Computed values

r2SCAN predicts that cubic antiperovskite Ca<sub>3</sub>GeO (-0.75% [001] uniaxial strain) (remark: without LO-TO splitting) has an ω<sub>max</sub>(Γ) of 364 cm-1.
HSE06 gives γ-Si<sub>3</sub>N<sub>4</sub> ([111] axis strained by +4.5%, remaining dimensions unchanged) a calculated bandgap of 4.30 eV. Measurements on unstrained Si3N4 (c (cubic), Fd-3m) find a band gap of 4.8 eV.
PET-OMAD-S (machine-learned potential) predicts that Heusler LiIrGa<sub>2</sub> has a K<sub>0</sub> of 128 GPa.
r2SCAN+SOC predicts that In<sub>4</sub>GaP<sub>4</sub>Bi in Imm2 has a N(E) within ~0.2 eV of E<sub>F</sub> of 0.024 states/eV per atom.
PBEsol gives Ba<sub>2</sub>Nb<sub>2</sub>O<sub>7</sub> in C2/m (at a pressure of 16 GPa) a lowest zone-center optical phonon frequency (negative if imaginary) of -66.69 cm-1.
PET-OMat-S (machine-learned potential) predicts that PbSi<sub>7</sub> in Cm has a lowest zone-center optical phonon frequency (negative if imaginary) of 54.30 cm-1.
PBEsol+D3(BJ) gives Sr<sub>2</sub>AgAuO<sub>4</sub> in C2/m a volume per atom of 14.9 Å³/atom.
r2SCAN+rVV10 gives LaIrRh in Imma a N(E) within ~0.2 eV of E<sub>F</sub> of 0.486 states/eV per atom.
MVS gives Mg<sub>2</sub>CdHgZn<sub>2</sub>Te<sub>6</sub> in P2 an electron effective mass of 0.17 mₑ.
DD-RSH-CAM predicts that ZnTe in Pmmn has a calculated bandgap of 2.46 eV. In the lab, ZnTe (zincblende, F-43m) shows a band gap of 2.3 eV.
LDA gives CsRbHOCl in P1 (remark: doubtful: it includes the strain energy of another functional's geometry) a formation energy of -1.75 eV/atom.
HSE06 gives Sr<sub>6</sub>Bi<sub>3</sub>IBr<sub>2</sub> in C2/m a calculated bandgap of 1.30 eV.
rVV10 predicts that MoP in P-6m2 has a volume per atom of 14.9 Å³/atom. As measured, it has a volume of 14.35 Å³/atom (diffraction).
HSE06 predicts that TiMoN in Imma has a volume per atom of 11.8 Å³/atom.
HSE06 predicts that FrRbAg<sub>2</sub>Te<sub>2</sub> in P-3m1 (sheared by +2.25% between the [11-20] and [1-100] axes) (remark: without LO-TO splitting) has an ω<sub>max</sub>(Γ) of 128 cm-1.
HSEsol+SOC predicts that BaIn<sub>4</sub>Bi<sub>2</sub> in C2/m has a volume per atom of 30.3 Å³/atom.
AM05 gives TaHf<sub>2</sub>AlB<sub>8</sub> in P6/mmm a formation energy of -0.73 eV/atom.
HSE06 gives HfTiMnNi in P4mm (using the HfTiMnRh cell parameters) a calculated bandgap of 0.00 eV.
r2SCAN gives PbSe2 in I4/mcm a volume per atom of 27.3 Å³/atom.
PBEsol gives Y<sub>2</sub>IrGa<sub>3</sub> in Cm an electrical resistivity at 300 K of 46.4 uOhm cm.
HSE06 predicts that SrZnCl<sub>4</sub> in I4<sub>1</sub>/a has a lattice constant a of 6.539 Å, a c-axis length of 14.51 Å, a calculated density of 3.156 g/cm3, an average nearest-neighbour interatomic distance of 2.413 Å and an average bond length from Sr to its 8 closest atoms of 3.037 Å.
r2SCAN gives Ga<sub>4</sub>BAs<sub>5</sub> in I-4m2 (+2% [100] uniaxial strain) (remark: without LO-TO splitting) an ω<sub>max</sub>(Γ) of 570 cm-1.
CHGNet 0.3.0 (machine-learned potential) gives Ga<sub>4</sub>PSb<sub>3</sub> in Cm (remark: without LO-TO splitting) an ω<sub>max</sub>(Γ) of 256 cm-1.
PET-OMat-S (machine-learned potential) gives Ti2VSi3 in Amm2 (at 8 GPa) (remark: without LO-TO splitting) an ω<sub>max</sub>(Γ) of 423 cm-1.